We ran HSE06 hybrid DFT on tetragonal AgMg₂GaS₄ [I4̄2m] and found that its lattice thermal conductivity along the a axis at room temperature from the Boltzmann transport equation with HSE06 is 3.80 W/m-K, its HSE06 phonon thermal conductivity in the b direction at room temperature from Boltzmann transport theory is 3.80 W/m-K, its lattice thermal cond. κ_latt ∥ c (T = 300 K, HSE06, Boltzmann eq.) is 3.39 W/m-K, its phonon MFP at 50% of cumulative κ_L at room temperature from the HSE06 Boltzmann transport equation is 56.2 nm, its Tr(κ_L)/3 of the isotope-pure crystal at room temperature from the phonon Boltzmann equation with HSE06 is 3.71 W/m-K and its four-phonon scattering fraction for heat-carrying phonons at room temperature (BTE, HSE06) is 20.3 %.
As measured, FeAl3 (C2/m) has a thermal conductivity of 7.95 W/(m K) (thin reaction layer between steel and cast Al). We ran HSE06 hybrid DFT on tetragonal iron trialuminide [P4₂/mnm] and found that its lattice thermal conductivity along the a axis at room temperature from the Boltzmann transport equation with HSE06 is 11.06 W/m-K, its HSE06 phonon thermal conductivity in the b direction at room temperature from Boltzmann transport theory is 11.06 W/m-K, its lattice thermal cond. κ_latt ∥ c (T = 300 K, HSE06, Boltzmann eq.) is 8.96 W/m-K, its phonon MFP at 50% of cumulative κ_L at room temperature from the HSE06 Boltzmann transport equation is 51.6 nm, its Tr(κ_L)/3 of the isotope-pure crystal at room temperature from the phonon Boltzmann equation with HSE06 is 10.38 W/m-K and its four-phonon scattering fraction for heat-carrying phonons at room temperature (BTE, HSE06) is 3.2 %.
When cubic GeSi₇ [P4̄3m] is calculated with HSE06 hybrid DFT, the lattice thermal conductivity along the a axis at room temperature from the Boltzmann transport equation with HSE06 is 70.88 W/m-K, the HSE06 phonon thermal conductivity in the b direction at room temperature from Boltzmann transport theory is 70.88 W/m-K, the lattice thermal cond. κ_latt ∥ c (T = 300 K, HSE06, Boltzmann eq.) is 70.88 W/m-K, the phonon MFP at 50% of cumulative κ_L at room temperature from the HSE06 Boltzmann transport equation is 362.6 nm, the Tr(κ_L)/3 of the isotope-pure crystal at room temperature from the phonon Boltzmann equation with HSE06 is 78.97 W/m-K and the four-phonon scattering fraction for heat-carrying phonons at room temperature (BTE, HSE06) is 5.0 %.
We ran HSE06 hybrid DFT on Zn2HfTiN4 [Pmn21] and found that its lattice thermal conductivity along the a axis at room temperature from the Boltzmann transport equation with HSE06 is 21.80 W/m-K, its HSE06 phonon thermal conductivity in the b direction at room temperature from Boltzmann transport theory is 18.73 W/m-K, its lattice thermal cond. κ_latt ∥ c (T = 300 K, HSE06, Boltzmann eq.) is 18.50 W/m-K, its phonon MFP at 50% of cumulative κ_L at room temperature from the HSE06 Boltzmann transport equation is 186.1 nm, its Tr(κ_L)/3 of the isotope-pure crystal at room temperature from the phonon Boltzmann equation with HSE06 is 20.12 W/m-K and its four-phonon scattering fraction for heat-carrying phonons at room temperature (BTE, HSE06) is 4.2 %.
As measured, LaAlO3 (R-3c) has a thermal conductivity of 11.5 W/(m K) (295 K, dc heated bar). When rhombohedral perovskite LAO is calculated with HSE06 hybrid DFT, the lattice thermal conductivity along the a axis at room temperature from the Boltzmann transport equation with HSE06 is 8.06 W/m-K, the HSE06 phonon thermal conductivity in the b direction at room temperature from Boltzmann transport theory is 8.06 W/m-K, the lattice thermal cond. κ_latt ∥ c (T = 300 K, HSE06, Boltzmann eq.) is 10.73 W/m-K, the phonon MFP at 50% of cumulative κ_L at room temperature from the HSE06 Boltzmann transport equation is 3.8 nm, the Tr(κ_L)/3 of the isotope-pure crystal at room temperature from the phonon Boltzmann equation with HSE06 is 8.96 W/m-K and the four-phonon scattering fraction for heat-carrying phonons at room temperature (BTE, HSE06) is 9.9 %.
When monoclinic Cs₂RbGaOS₂ [P2₁/c] is calculated with HSE06 hybrid DFT, the lattice thermal conductivity along the a axis at room temperature from the Boltzmann transport equation with HSE06 is 0.35 W/m-K, the HSE06 phonon thermal conductivity in the b direction at room temperature from Boltzmann transport theory is 0.29 W/m-K, the lattice thermal cond. κ_latt ∥ c (T = 300 K, HSE06, Boltzmann eq.) is 0.35 W/m-K, the phonon MFP at 50% of cumulative κ_L at room temperature from the HSE06 Boltzmann transport equation is 6.9 nm, the Tr(κ_L)/3 of the isotope-pure crystal at room temperature from the phonon Boltzmann equation with HSE06 is 0.33 W/m-K and the four-phonon scattering fraction for heat-carrying phonons at room temperature (BTE, HSE06) is 15.8 %.
We ran HSE06 hybrid DFT on monoclinic Hg₂Ga₄GeSiP₈ [P2] and found that its lattice thermal conductivity along the a axis at room temperature from the Boltzmann transport equation with HSE06 is 9.59 W/m-K, its HSE06 phonon thermal conductivity in the b direction at room temperature from Boltzmann transport theory is 6.83 W/m-K, its lattice thermal cond. κ_latt ∥ c (T = 300 K, HSE06, Boltzmann eq.) is 9.09 W/m-K, its phonon MFP at 50% of cumulative κ_L at room temperature from the HSE06 Boltzmann transport equation is 212.2 nm, its Tr(κ_L)/3 of the isotope-pure crystal at room temperature from the phonon Boltzmann equation with HSE06 is 8.72 W/m-K and its four-phonon scattering fraction for heat-carrying phonons at room temperature (BTE, HSE06) is 12.5 %.
We ran HSE06 hybrid DFT on tetragonal Be₂BPN₄ [I4̄] and found that its lattice thermal conductivity along the a axis at room temperature from the Boltzmann transport equation with HSE06 is 269.62 W/m-K, its HSE06 phonon thermal conductivity in the b direction at room temperature from Boltzmann transport theory is 269.62 W/m-K, its lattice thermal cond. κ_latt ∥ c (T = 300 K, HSE06, Boltzmann eq.) is 304.13 W/m-K, its phonon MFP at 50% of cumulative κ_L at room temperature from the HSE06 Boltzmann transport equation is 251.7 nm, its Tr(κ_L)/3 of the isotope-pure crystal at room temperature from the phonon Boltzmann equation with HSE06 is 292.71 W/m-K and its four-phonon scattering fraction for heat-carrying phonons at room temperature (BTE, HSE06) is 1.5 %.
We ran HSE06 hybrid DFT on Mg2Al3CrS8 [R-3m] (remark: without scattering by spins) and found that its lattice thermal conductivity along the a axis at room temperature from the Boltzmann transport equation with HSE06 is 12.08 W/m-K, its HSE06 phonon thermal conductivity in the b direction at room temperature from Boltzmann transport theory is 12.08 W/m-K, its lattice thermal cond. κ_latt ∥ c (T = 300 K, HSE06, Boltzmann eq.) is 14.08 W/m-K, its Tr(κ_L)/3 of the isotope-pure crystal at room temperature from the phonon Boltzmann equation with HSE06 is 12.87 W/m-K and its κ_ph at room temperature along the most thermally conductive direction, from the BTE at the HSE06 level is 14.08 W/m-K.
When AgZn2AlSe4 [I-42m] is calculated with HSE06 hybrid DFT, the lattice thermal conductivity along the a axis at room temperature from the Boltzmann transport equation with HSE06 is 3.71 W/m-K, the HSE06 phonon thermal conductivity in the b direction at room temperature from Boltzmann transport theory is 3.71 W/m-K, the lattice thermal cond. κ_latt ∥ c (T = 300 K, HSE06, Boltzmann eq.) is 3.36 W/m-K, the phonon MFP at 50% of cumulative κ_L at room temperature from the HSE06 Boltzmann transport equation is 105.5 nm, the Tr(κ_L)/3 of the isotope-pure crystal at room temperature from the phonon Boltzmann equation with HSE06 is 3.64 W/m-K and the four-phonon scattering fraction for heat-carrying phonons at room temperature (BTE, HSE06) is 19.0 %.
We ran HSE06 hybrid DFT on monoclinic Cu₃PSe₃S [Cm] and found that its lattice thermal conductivity along the a axis at room temperature from the Boltzmann transport equation with HSE06 is 1.84 W/m-K, its HSE06 phonon thermal conductivity in the b direction at room temperature from Boltzmann transport theory is 2.26 W/m-K, its lattice thermal cond. κ_latt ∥ c (T = 300 K, HSE06, Boltzmann eq.) is 2.21 W/m-K, its phonon MFP at 50% of cumulative κ_L at room temperature from the HSE06 Boltzmann transport equation is 90.4 nm, its Tr(κ_L)/3 of the isotope-pure crystal at room temperature from the phonon Boltzmann equation with HSE06 is 2.14 W/m-K and its four-phonon scattering fraction for heat-carrying phonons at room temperature (BTE, HSE06) is 13.0 %.
We ran HSE06 hybrid DFT on monoclinic Sr₂Bi₂O₅ [P2₁/m] and found that its lattice thermal conductivity along the a axis at room temperature from the Boltzmann transport equation with HSE06 is 1.47 W/m-K, its HSE06 phonon thermal conductivity in the b direction at room temperature from Boltzmann transport theory is 2.98 W/m-K, its lattice thermal cond. κ_latt ∥ c (T = 300 K, HSE06, Boltzmann eq.) is 3.00 W/m-K, its phonon MFP at 50% of cumulative κ_L at room temperature from the HSE06 Boltzmann transport equation is 33.2 nm, its Tr(κ_L)/3 of the isotope-pure crystal at room temperature from the phonon Boltzmann equation with HSE06 is 2.45 W/m-K and its four-phonon scattering fraction for heat-carrying phonons at room temperature (BTE, HSE06) is 7.8 %.
When monoclinic GaAlO₃ is calculated with HSE06 hybrid DFT, the lattice thermal conductivity along the a axis at room temperature from the Boltzmann transport equation with HSE06 is 18.98 W/m-K, the HSE06 phonon thermal conductivity in the b direction at room temperature from Boltzmann transport theory is 35.21 W/m-K, the lattice thermal cond. κ_latt ∥ c (T = 300 K, HSE06, Boltzmann eq.) is 22.42 W/m-K, the phonon MFP at 50% of cumulative κ_L at room temperature from the HSE06 Boltzmann transport equation is 70.3 nm, the Tr(κ_L)/3 of the isotope-pure crystal at room temperature from the phonon Boltzmann equation with HSE06 is 25.98 W/m-K and the four-phonon scattering fraction for heat-carrying phonons at room temperature (BTE, HSE06) is 3.2 %.
Measurements on B6As (R-3m) find a thermal conductivity of 1.2 W/(cm K) (single crystal, 298 K) and a thermal conductivity of 1.2 W/(cm K) (boron carbide type, rhombohedral, 300 K, crystal orientation not reported). When boron subarsenide (B₆As) is calculated with HSE06 hybrid DFT, the lattice thermal conductivity along the a axis at room temperature from the Boltzmann transport equation with HSE06 is 163.52 W/m-K, the HSE06 phonon thermal conductivity in the b direction at room temperature from Boltzmann transport theory is 163.52 W/m-K, the lattice thermal cond. κ_latt ∥ c (T = 300 K, HSE06, Boltzmann eq.) is 132.71 W/m-K, the phonon MFP at 50% of cumulative κ_L at room temperature from the HSE06 Boltzmann transport equation is 637.2 nm, the Tr(κ_L)/3 of the isotope-pure crystal at room temperature from the phonon Boltzmann equation with HSE06 is 166.17 W/m-K and the four-phonon scattering fraction for heat-carrying phonons at room temperature (BTE, HSE06) is 1.1 %.
When MgNiO2 [I41/amd] is calculated with HSE06 hybrid DFT (remark: without scattering by spins), the lattice thermal conductivity along the a axis at room temperature from the Boltzmann transport equation with HSE06 is 35.62 W/m-K, the HSE06 phonon thermal conductivity in the b direction at room temperature from Boltzmann transport theory is 35.62 W/m-K, the lattice thermal cond. κ_latt ∥ c (T = 300 K, HSE06, Boltzmann eq.) is 34.53 W/m-K, the Tr(κ_L)/3 of the isotope-pure crystal at room temperature from the phonon Boltzmann equation with HSE06 is 36.17 W/m-K and the κ_ph at room temperature along the most thermally conductive direction, from the BTE at the HSE06 level is 35.62 W/m-K.
When stannite Cu₂HgGeS₄ is calculated with HSE06 hybrid DFT, the lattice thermal conductivity along the a axis at room temperature from the Boltzmann transport equation with HSE06 is 2.37 W/m-K, the HSE06 phonon thermal conductivity in the b direction at room temperature from Boltzmann transport theory is 2.37 W/m-K, the lattice thermal cond. κ_latt ∥ c (T = 300 K, HSE06, Boltzmann eq.) is 1.50 W/m-K, the phonon MFP at 50% of cumulative κ_L at room temperature from the HSE06 Boltzmann transport equation is 84.9 nm, the Tr(κ_L)/3 of the isotope-pure crystal at room temperature from the phonon Boltzmann equation with HSE06 is 2.10 W/m-K and the four-phonon scattering fraction for heat-carrying phonons at room temperature (BTE, HSE06) is 28.2 %.
We ran HSE06 hybrid DFT on CdV4O11 [C2/m] and found that its lattice thermal conductivity along the a axis at room temperature from the Boltzmann transport equation with HSE06 is 0.74 W/m-K, its HSE06 phonon thermal conductivity in the b direction at room temperature from Boltzmann transport theory is 2.88 W/m-K, its lattice thermal cond. κ_latt ∥ c (T = 300 K, HSE06, Boltzmann eq.) is 1.16 W/m-K, its phonon MFP at 50% of cumulative κ_L at room temperature from the HSE06 Boltzmann transport equation is 1.8 nm, its Tr(κ_L)/3 of the isotope-pure crystal at room temperature from the phonon Boltzmann equation with HSE06 is 1.62 W/m-K and its four-phonon scattering fraction for heat-carrying phonons at room temperature (BTE, HSE06) is 33.0 %.
When hexagonal LaZnAlP₂O [P6₃mc] is calculated with HSE06 hybrid DFT, the lattice thermal conductivity along the a axis at room temperature from the Boltzmann transport equation with HSE06 is 10.86 W/m-K, the HSE06 phonon thermal conductivity in the b direction at room temperature from Boltzmann transport theory is 10.86 W/m-K, the lattice thermal cond. κ_latt ∥ c (T = 300 K, HSE06, Boltzmann eq.) is 6.52 W/m-K, the phonon MFP at 50% of cumulative κ_L at room temperature from the HSE06 Boltzmann transport equation is 97.0 nm, the Tr(κ_L)/3 of the isotope-pure crystal at room temperature from the phonon Boltzmann equation with HSE06 is 9.53 W/m-K and the four-phonon scattering fraction for heat-carrying phonons at room temperature (BTE, HSE06) is 5.4 %.
Measurements on MgSiO3 (enstatite, Pbca) find a thermal conductivity of 4.5 W/(m K) (298 K, average of literature measurements, mostly 20-35 C). We ran HSE06 hybrid DFT on MgSiO3 [Pbcn] and found that its lattice thermal conductivity along the a axis at room temperature from the Boltzmann transport equation with HSE06 is 2.97 W/m-K, its HSE06 phonon thermal conductivity in the b direction at room temperature from Boltzmann transport theory is 3.13 W/m-K, its lattice thermal cond. κ_latt ∥ c (T = 300 K, HSE06, Boltzmann eq.) is 7.52 W/m-K, its phonon MFP at 50% of cumulative κ_L at room temperature from the HSE06 Boltzmann transport equation is 8.1 nm, its Tr(κ_L)/3 of the isotope-pure crystal at room temperature from the phonon Boltzmann equation with HSE06 is 4.64 W/m-K and its four-phonon scattering fraction for heat-carrying phonons at room temperature (BTE, HSE06) is 10.3 %.
When triclinic AgGa₂Si₂AsP₄ [P1] is calculated with HSE06 hybrid DFT, the lattice thermal conductivity along the a axis at room temperature from the Boltzmann transport equation with HSE06 is 11.75 W/m-K, the HSE06 phonon thermal conductivity in the b direction at room temperature from Boltzmann transport theory is 13.04 W/m-K, the lattice thermal cond. κ_latt ∥ c (T = 300 K, HSE06, Boltzmann eq.) is 12.68 W/m-K, the phonon MFP at 50% of cumulative κ_L at room temperature from the HSE06 Boltzmann transport equation is 400.7 nm, the Tr(κ_L)/3 of the isotope-pure crystal at room temperature from the phonon Boltzmann equation with HSE06 is 12.67 W/m-K and the four-phonon scattering fraction for heat-carrying phonons at room temperature (BTE, HSE06) is 6.3 %.
In experiments on Y2O3 (Ia-3), the thermal conductivity is 14.8 W/(m K) (polycrystal, 99.99% dense, 295 K, laser flash). In experiments on Y2O3 (bixbyite, Ia-3), the thermal conductivity is 13.6 W/(m K) (298 K). When monoclinic Y2O3 [C2/m] is calculated with HSE06 hybrid DFT, the lattice thermal conductivity along the a axis at room temperature from the Boltzmann transport equation with HSE06 is 4.28 W/m-K, the HSE06 phonon thermal conductivity in the b direction at room temperature from Boltzmann transport theory is 5.29 W/m-K, the lattice thermal cond. κ_latt ∥ c (T = 300 K, HSE06, Boltzmann eq.) is 3.96 W/m-K, the phonon MFP at 50% of cumulative κ_L at room temperature from the HSE06 Boltzmann transport equation is 31.8 nm, the Tr(κ_L)/3 of the isotope-pure crystal at room temperature from the phonon Boltzmann equation with HSE06 is 4.52 W/m-K and the four-phonon scattering fraction for heat-carrying phonons at room temperature (BTE, HSE06) is 10.0 %.
When triclinic InV₃O₈ [P1] is calculated with HSE06 hybrid DFT (remark: without scattering by spins), the lattice thermal conductivity along the a axis at room temperature from the Boltzmann transport equation with HSE06 is 3.95 W/m-K, the HSE06 phonon thermal conductivity in the b direction at room temperature from Boltzmann transport theory is 3.92 W/m-K, the lattice thermal cond. κ_latt ∥ c (T = 300 K, HSE06, Boltzmann eq.) is 2.74 W/m-K, the Tr(κ_L)/3 of the isotope-pure crystal at room temperature from the phonon Boltzmann equation with HSE06 is 3.60 W/m-K and the κ_ph at room temperature along the most thermally conductive direction, from the BTE at the HSE06 level is 4.30 W/m-K.
When Zn4H2SCl4 [I41/amd] is calculated with HSE06 hybrid DFT, the lattice thermal conductivity along the a axis at room temperature from the Boltzmann transport equation with HSE06 is 1.38 W/m-K, the HSE06 phonon thermal conductivity in the b direction at room temperature from Boltzmann transport theory is 1.38 W/m-K, the lattice thermal cond. κ_latt ∥ c (T = 300 K, HSE06, Boltzmann eq.) is 1.33 W/m-K, the phonon MFP at 50% of cumulative κ_L at room temperature from the HSE06 Boltzmann transport equation is 14.2 nm, the Tr(κ_L)/3 of the isotope-pure crystal at room temperature from the phonon Boltzmann equation with HSE06 is 1.37 W/m-K and the four-phonon scattering fraction for heat-carrying phonons at room temperature (BTE, HSE06) is 32.8 %.
When orthorhombic KNaLiAs [Pmn2₁] is calculated with HSE06 hybrid DFT, the lattice thermal conductivity along the a axis at room temperature from the Boltzmann transport equation with HSE06 is 1.09 W/m-K, the HSE06 phonon thermal conductivity in the b direction at room temperature from Boltzmann transport theory is 0.68 W/m-K, the lattice thermal cond. κ_latt ∥ c (T = 300 K, HSE06, Boltzmann eq.) is 0.86 W/m-K, the phonon MFP at 50% of cumulative κ_L at room temperature from the HSE06 Boltzmann transport equation is 6.4 nm, the Tr(κ_L)/3 of the isotope-pure crystal at room temperature from the phonon Boltzmann equation with HSE06 is 0.88 W/m-K and the four-phonon scattering fraction for heat-carrying phonons at room temperature (BTE, HSE06) is 13.4 %.
When monoclinic ZnGaGeN₃ [P2₁] is calculated with HSE06 hybrid DFT, the lattice thermal conductivity along the a axis at room temperature from the Boltzmann transport equation with HSE06 is 63.93 W/m-K, the HSE06 phonon thermal conductivity in the b direction at room temperature from Boltzmann transport theory is 80.25 W/m-K, the lattice thermal cond. κ_latt ∥ c (T = 300 K, HSE06, Boltzmann eq.) is 69.63 W/m-K, the phonon MFP at 50% of cumulative κ_L at room temperature from the HSE06 Boltzmann transport equation is 584.2 nm, the Tr(κ_L)/3 of the isotope-pure crystal at room temperature from the phonon Boltzmann equation with HSE06 is 76.52 W/m-K and the four-phonon scattering fraction for heat-carrying phonons at room temperature (BTE, HSE06) is 3.0 %.
We ran HSE06 hybrid DFT on monoclinic Pt₂SnO₆ [P2₁/c] and found that its lattice thermal conductivity along the a axis at room temperature from the Boltzmann transport equation with HSE06 is 16.52 W/m-K, its HSE06 phonon thermal conductivity in the b direction at room temperature from Boltzmann transport theory is 12.05 W/m-K, its lattice thermal cond. κ_latt ∥ c (T = 300 K, HSE06, Boltzmann eq.) is 16.01 W/m-K, its phonon MFP at 50% of cumulative κ_L at room temperature from the HSE06 Boltzmann transport equation is 66.3 nm, its Tr(κ_L)/3 of the isotope-pure crystal at room temperature from the phonon Boltzmann equation with HSE06 is 15.02 W/m-K and its four-phonon scattering fraction for heat-carrying phonons at room temperature (BTE, HSE06) is 10.7 %.
We ran HSE06 hybrid DFT on triclinic Ni₅Al₆O₁₄ [P1̄] (remark: without scattering by spins) and found that its lattice thermal conductivity along the a axis at room temperature from the Boltzmann transport equation with HSE06 is 13.49 W/m-K, its HSE06 phonon thermal conductivity in the b direction at room temperature from Boltzmann transport theory is 15.26 W/m-K, its lattice thermal cond. κ_latt ∥ c (T = 300 K, HSE06, Boltzmann eq.) is 14.17 W/m-K, its Tr(κ_L)/3 of the isotope-pure crystal at room temperature from the phonon Boltzmann equation with HSE06 is 14.44 W/m-K and its κ_ph at room temperature along the most thermally conductive direction, from the BTE at the HSE06 level is 15.45 W/m-K.
When CsCuPTeSe2 [P21/c] is calculated with HSE06 hybrid DFT, the lattice thermal conductivity along the a axis at room temperature from the Boltzmann transport equation with HSE06 is 0.33 W/m-K, the HSE06 phonon thermal conductivity in the b direction at room temperature from Boltzmann transport theory is 0.25 W/m-K, the lattice thermal cond. κ_latt ∥ c (T = 300 K, HSE06, Boltzmann eq.) is 0.52 W/m-K, the phonon MFP at 50% of cumulative κ_L at room temperature from the HSE06 Boltzmann transport equation is 6.8 nm, the Tr(κ_L)/3 of the isotope-pure crystal at room temperature from the phonon Boltzmann equation with HSE06 is 0.32 W/m-K and the four-phonon scattering fraction for heat-carrying phonons at room temperature (BTE, HSE06) is 25.0 %.
We ran HSE06 hybrid DFT on monoclinic SnWMo₂O₈ [C2/m] and found that its lattice thermal conductivity along the a axis at room temperature from the Boltzmann transport equation with HSE06 is 26.99 W/m-K, its HSE06 phonon thermal conductivity in the b direction at room temperature from Boltzmann transport theory is 27.19 W/m-K, its lattice thermal cond. κ_latt ∥ c (T = 300 K, HSE06, Boltzmann eq.) is 15.93 W/m-K, its phonon MFP at 50% of cumulative κ_L at room temperature from the HSE06 Boltzmann transport equation is 133.6 nm, its Tr(κ_L)/3 of the isotope-pure crystal at room temperature from the phonon Boltzmann equation with HSE06 is 24.06 W/m-K and its four-phonon scattering fraction for heat-carrying phonons at room temperature (BTE, HSE06) is 1.5 %.
We ran HSE06 hybrid DFT on orthorhombic Tl₂VO₃ [Pnma] (remark: without scattering by spins) and found that its lattice thermal conductivity along the a axis at room temperature from the Boltzmann transport equation with HSE06 is 0.44 W/m-K, its HSE06 phonon thermal conductivity in the b direction at room temperature from Boltzmann transport theory is 1.13 W/m-K, its lattice thermal cond. κ_latt ∥ c (T = 300 K, HSE06, Boltzmann eq.) is 0.42 W/m-K, its Tr(κ_L)/3 of the isotope-pure crystal at room temperature from the phonon Boltzmann equation with HSE06 is 0.67 W/m-K and its κ_ph at room temperature along the most thermally conductive direction, from the BTE at the HSE06 level is 1.13 W/m-K.
When monoclinic NbSbO₅ [C2/m] is calculated with HSE06 hybrid DFT, the lattice thermal conductivity along the a axis at room temperature from the Boltzmann transport equation with HSE06 is 11.46 W/m-K, the HSE06 phonon thermal conductivity in the b direction at room temperature from Boltzmann transport theory is 26.58 W/m-K, the lattice thermal cond. κ_latt ∥ c (T = 300 K, HSE06, Boltzmann eq.) is 9.15 W/m-K, the phonon MFP at 50% of cumulative κ_L at room temperature from the HSE06 Boltzmann transport equation is 37.1 nm, the Tr(κ_L)/3 of the isotope-pure crystal at room temperature from the phonon Boltzmann equation with HSE06 is 15.78 W/m-K and the four-phonon scattering fraction for heat-carrying phonons at room temperature (BTE, HSE06) is 8.0 %.